Calculated properties

1. PbSn2HgS4 [P2/m]: HSE06 calculated band-gap energy 0.0 eV
2. ordered Mg0.5Zn0.25Hg0.25S0.25Se0.75 [Pm], at 4 gigapascals: PBEsol mean atomic volume 23 Å³ per atom
3. C6H10INO2 [P-1], at 4 gigapascals: r2SCAN+rVV10 mean atomic volume 8 Å³ per atom [experiment: C6H10INO2 (P-1) at ambient pressure: volume = 10.57 Å³/atom (293 K, diffraction)]
4. cubic RbMnCl3: revTPSS (remark: doubtful: it includes the strain energy of another functional's geometry) formation energy per atom -1.5 eV atom⁻¹ [experiment: RbMnCl3 (hexagonal, hexagonal BaTiO3 type, P63/mmc): formation enthalpy = -224.7 kcal/mol (298 K, solution calorimetry)]
5. alpha-AgAlO2, uniaxially strained by -1.6% along [1-100]: HSE06 cell length a 2.858 Å, lattice parameter c 18.36 Å, density ρ 6.337 g/cm3, average nearest-neighbor distance ⟨dNN⟩ 1.950 Å, shortest center-to-vertex distance in the Al coordination polyhedron 1.899 Å, first-shell Al bond distance (max.) 1.923 Å [experiment: unstrained AgAlO2 (3-layer polytype, R-3m): a = 2.887, c = 18.316 Å (powder XRD)]
6. Al3NiRh [P3m1]: GW (G0W0@PBE) calculated band-gap energy 0.0 eV
7. GaMnRh2 [P4/mmm]: PBEsol+DMFT largest paramagnetic-state d-shell local moment at long times 3.832 Bohr magnetons, highest instantaneous on-site magnetic moment of the d electrons 3.956 Bohr magnetons
8. VCo3 [P63/mmc], under biaxial strain of -2% in the (10-10) plane: r2SCAN+rVV10 density of electronic states g(E) within roughly 0.4 eV on either side of the Fermi level 0.776 states/eV per atom, E_strain 16.04 meV per atom, mean in-plane normal stress in the tension-positive convention -12.79 GPa
9. Pb4CdS3Se2 [R3m]: LDA effective mass of electrons 0.14 m_e
10. φ-AgIn2 [I4/mcm], +1.5% uniaxial strain along [001]: HSE06 mean atomic volume 23 Å³ per atom [experiment: unstrained AgIn2 (I4/mcm): volume = 22.17 Å³/atom (diffraction)]
11. Y2W [I4/mmm], at 2 GPa: PBEsol calculated band-gap energy 0.0 eV
12. BePb3S4 [I-42m]: HSE03 calculated direct band gap 0.679 eV, direction-averaged hole mass mh (harmonic mean) 0.466 m_e
13. ordered Hf0.5Zr0.5GeO4 [P-42m]: HSE06 calculated band-gap energy 2.7 eV
14. nevskite (BiSe) [P-3m1], +1.5% shear strain between [11-20] and [0001]: rVV10 E_strain 0.521 meV per atom, shear stress 0.368 GPa
15. MgNi2Te3 [P6322]: HSE06 density of electronic states g(E) within roughly 0.4 eV on either side of the Fermi level 0.417 states/eV per atom
16. CrRh [Pmma]: PET-OMat-S (machine-learned potential) formation energy per atom -0.1 eV atom⁻¹
17. Ti4Ni5Ga [P4/mmm]: HSE12 calculated band-gap energy 0.0 eV
18. Cd3GeO [Pm-3m]: AM05 density of electronic states g(E) within roughly 0.2 eV on either side of the Fermi level 0.365 states/eV per atom
19. Ir7Pt [Fmm2]: WC density of electronic states g(E) within roughly 0.2 eV on either side of the Fermi level 1.238 states/eV per atom
20. Ti5W [Amm2]: LDA (remark: doubtful: it includes the strain energy of another functional's geometry) formation energy per atom 0.1 eV atom⁻¹
21. AuAg4Zn4 [I4/mmm]: r2SCAN+D3(BJ)-ATM+SOC density of electronic states g(E) within roughly 0.2 eV on either side of the Fermi level 0.271 states/eV per atom
22. TlC4O2F2 [P-1], uniaxially strained by -0.75% along [010]: PBEsol E_strain 0.055 meV per atom, uniaxial tensile stress (negative in compression) -0.087 GPa
23. ZnBi2 [P-3m1], +3.6% [1-100]/[0001] shear strain: optB88-vdW calculated band-gap energy 0.0 eV
24. ordered Hf1.5Ti0.5BiAs [P-6m2]: PET-MAD-S 1.6 (machine-learned potential) mean atomic volume 22 Å³ per atom
25. Fe5Si7 [I4mm], -1% biaxial strain in the (001) plane: r2SCAN (remark: doubtful) mean atomic volume 12 Å³ per atom
26. RuMnPt3Ni [P4mm], at 2 gigapascals: MGGAC (remark: doubtful) density of electronic states g(E) within roughly 0.2 eV on either side of the Fermi level 0.813 states/eV per atom, degree of spin polarisation around EF -33.94 %, largest local magnetic moment (spin contribution) 4.094 Bohr magnetons
27. Sc3O [P6322], +1% biaxial strain in the (0001) plane: LDA density of electronic states g(E) within roughly 0.2 eV on either side of the Fermi level 1.470 states/eV per atom
28. Y2Zn17 [R-3m], +1.2% biaxial strain in the (0001) plane: PBEsol density of electronic states g(E) within roughly 0.4 eV on either side of the Fermi level 0.245 states/eV per atom, E_strain 2.308 meV per atom, mean in-plane normal stress in the tension-positive convention 2.539 GPa
29. Ta2MnPd9 [I4/mmm], I4/mmm order with 56% unlike pairs: PET-OMat-S (machine-learned potential) E − E(P4/mmm ordering) -12.86 meV per atom
30. Y2Pt2In [P4/mbm], under biaxial strain of +3% in the (001) plane: PBEsol calculated band-gap energy 0.0 eV
31. ordered Ta0.5Nb0.5N [Cm]: r2SCAN cell length a 13.27 Å, lattice parameter b 3.161 Å, lattice parameter c 5.463 Å, density ρ 9.594 g/cm3, average nearest-neighbor distance ⟨dNN⟩ 1.971 Å, lattice angle β of the conventional cell 114.2 degrees
32. YAgSe2 [P-421m]: PBEsol formation energy per atom -1.2 eV atom⁻¹